Computed values

Cs2AgAuO2 (space group Amm2) (2 + 2 superlattice) was studied in r²SCAN+D3(BJ), where its hole conductivity effective mass (directional harmonic mean) equals 0.609 m_e.
Co2NiIrAl4 (space group P4/mmm) (1 + 1 superlattice) was studied in PET-OMat-S (machine-learned potential), where its bulk modulus B0 equals 180 GPa.
A two-dimensional crystal of PbBr2 (two layers, parallel, Br over Br) was studied in rev-vdW-DF2, where its ionization potential equals 7.09 eV.
Within HSEsol, a two-dimensional crystal of MoSSe (two layers, turned 180°, S over Mo) (remark: doubtful) is found to have an E_vac − E_CBM of 3.52 eV.
A two-dimensional crystal of MoSe2 (two layers, turned 180°, Se over a hollow) was studied in r2SCAN, where its theoretical bandgap energy equals 1.31 eV.
2H-CuScO2 (space group P63/mmc) was studied in LDA+U, where its V/N equals 12.1 Å3/atom. Experimentally, CuScO2 (P63/mmc) has a volume of 12.79 Å³/atom (300 K, diffraction).
Within rVV10, a two-dimensional crystal of WSeTe (two layers, turned 180°, Te over Se) (remark: doubtful) is found to have an ionization potential of 5.44 eV.
Within LAK, a two-dimensional crystal of ordered In0.5Ga0.5Se0.5Te0.5 (remark: doubtful) is found to have an E_vac − E_CBM of 4.10 eV.